First-principles data

At the HSE06 level, Ba2LiO3 (Immm) (remark: without LO-TO splitting) shows a highest Γ-point phonon frequency of 404 cm⁻¹.

According to r2SCAN, BaHgSe2 (Amm2) (uniaxial strain ∥ [100]: +2%, transverse dimensions constant) (remark: without LO-TO splitting) has a highest Γ-point phonon frequency of 237 cm⁻¹.

At the HISS level, AgCuF6 (R-3) (biaxial ε∥ = -1.2%, (11-20) plane) (remark: without LO-TO splitting) shows a highest Γ-point phonon frequency of 616 cm⁻¹.

At the PBEsol level, CuIn (P63/mmc) (+1.5% strain applied along the [1-100] axis) (remark: doubtful: the k-mesh, or the interpolation on it, may be too coarse; without LO-TO splitting) shows a highest Γ-point phonon frequency of 246 cm⁻¹.

According to HSE06, monteponite (CdO) (biaxial ε∥ = -0.75%, (110) plane) (remark: without LO-TO splitting) has a highest Γ-point phonon frequency of 269 cm⁻¹. Measurements on unstrained CdO (rocksalt, Fm-3m) find a highest zone-centre phonon of 262 cm⁻¹ (infrared measurements).

According to PBEsol, Mg2LaNbO6 (I4/m) (remark: without LO-TO splitting) has a highest Γ-point phonon frequency of 860 cm⁻¹.

According to r2SCAN, ordered ScTe0.5Se1.5 (P1) (-4.5% biaxial strain in (010), no Poisson relaxation) (remark: without LO-TO splitting) has a highest Γ-point phonon frequency of 310 cm⁻¹.

At the r2SCAN level, ordered Mg0.25Cd0.75S (P3m1) (remark: without LO-TO splitting) shows a highest Γ-point phonon frequency of 362 cm⁻¹.

According to PBEsol, LiSr2CuO4 (P4/mmm) (keeping the LiSr2AgO4 lattice) (remark: without LO-TO splitting) has a highest Γ-point phonon frequency of 537 cm⁻¹.

At the PET-MAD-S 1.6 (machine-learned potential) level, Si4GeC3 (P-43m) (biaxial ε∥ = -1.6%, (001) plane) (remark: without LO-TO splitting) shows a highest Γ-point phonon frequency of 722 cm⁻¹.

According to PBEsol, HgTlBiSnBr4 (Cm) (remark: doubtful: it relaxed to a cell whose proportions differ from the given one's by over 8%; without LO-TO splitting) has a highest Γ-point phonon frequency of 140 cm⁻¹.

At the PBEsol level, Co3Si (P63/mmc) (+2.4% uniaxial strain along [0001], other dimensions held) (remark: without LO-TO splitting) shows a highest Γ-point phonon frequency of 348 cm⁻¹.